DFT results

[HSE06 hybrid DFT] Zr2N2Se (P-3m1) (remark: doubtful: it includes the strain energy of another functional's geometry): ΔEf = -1.83 eV/atom
[DFT (PBEsol)] Al5InAs6 (C222): ΔEf = -0.39 eV/atom
[rev-vdW-DF2] Al9WTi2 (Fmmm) (remark: doubtful: it includes the strain energy of another functional's geometry): ΔEf = -0.33 eV/atom
[OFR2] Al7Ba2Ge (P-4m2): ΔEf = -0.31 eV/atom
[RPA@r2SCAN] Cr2HfSiC4 (P3m1): ΔEf = 0.24 eV/atom
[DFT-LDA] CuTa (P-6m2): ΔEf = 0.27 eV/atom
[r2SCAN meta-GGA] InZn2LiO4 (I-42m): ΔEf = -1.74 eV/atom
[r2SCAN+rVV10+SOC] PbNa2GeSe4 (Cm): ΔEf = -0.79 eV/atom
[DFT-LDA] AgBa2 (I4/mmm): ΔEf = -0.16 eV/atom
[PET-OMAD-S (machine-learned potential)] GeSi5 (I-4m2): ΔEf = 0.00 eV/atom
[SCAN] YLiS2 (I41/amd): ΔEf = -2.15 eV/atom
[r2SCAN-L] VNb5Hf2S12 (P1) (remark: doubtful: it includes the strain energy of another functional's geometry): ΔEf = -1.25 eV/atom
[PET-MAD-S 1.6 (machine-learned potential)] Zn2Cd2STe3 (Amm2): ΔEf = -0.62 eV/atom
[DFT-LDA] CaGeF6 (R-3m) (remark: doubtful: it includes the strain energy of another functional's geometry): ΔEf = -3.21 eV/atom
[PET-OMat-S+D3(BJ) (machine-learned potential)] Li2KP (R3m): ΔEf = -0.57 eV/atom
[MS0] WYN3 (P21/m): ΔEf = -1.02 eV/atom
[DFT-LDA] PdSi2 (Pnnm) (remark: doubtful: it includes the strain energy of another functional's geometry): ΔEf = -0.31 eV/atom
[r2SCAN meta-GGA] copper germanium sulfide (Cu2GeS3) (P31m): ΔEf = -0.32 eV/atom [lab value: Cu2GeS3 (Cc): formation enthalpy -213.7 kJ/mol, or -0.3691 eV/atom (298 K, EMF with Cu4RbCl3I2 solid electrolyte)]
[r2SCAN meta-GGA] NiZn3Sr2Si4N2 (C222): ΔEf = -0.56 eV/atom
[PET-OMat-S (machine-learned potential)] Cd4Zn2SSe5 (P3m1): ΔEf = -0.64 eV/atom
[r2SCAN meta-GGA] Zn3Ti2Hf (P-3m1): ΔEf = -0.22 eV/atom
[MACE-MPA-0 (machine-learned potential)] HInO2 (R3m): ΔEf = -1.55 eV/atom
[r2SCAN meta-GGA] In5GaP6 (C222): ΔEf = -0.39 eV/atom
[DFT (PBEsol)] BiAg3Se4 (I-42m): ΔEf = -0.03 eV/atom
[PET-OMat-S+D3(BJ) (machine-learned potential)] Al7NP3As3 (R3m): ΔEf = -0.46 eV/atom
[rev-vdW-DF2] PtRh3Mo4 (Fmm2) (remark: doubtful: it includes the strain energy of another functional's geometry): ΔEf = -0.25 eV/atom
[HSE06 hybrid DFT] AlInTlAgF6 (F-43m): ΔEf = -2.43 eV/atom
[SevenNet-0 (machine-learned potential)] Ni2Co (I4/mmm): ΔEf = 0.05 eV/atom
[DFT (PBEsol)] V4SnC2Se (P-6m2): ΔEf = -0.55 eV/atom
[DFT (PBEsol)] CdMg4S2Se3 (R3m): ΔEf = -1.14 eV/atom
[DFT-LDA] CaCs2S2O8 (R-3m): ΔEf = -2.38 eV/atom
[SCAN] GaZn2W (P4/mmm) (remark: doubtful: it includes the strain energy of another functional's geometry): ΔEf = 0.19 eV/atom